First-principles data

C40 NbSi2 / PBE / volume 14.7 Å³/atom; vs observed: volume = 14.60 Å³/atom (diffraction)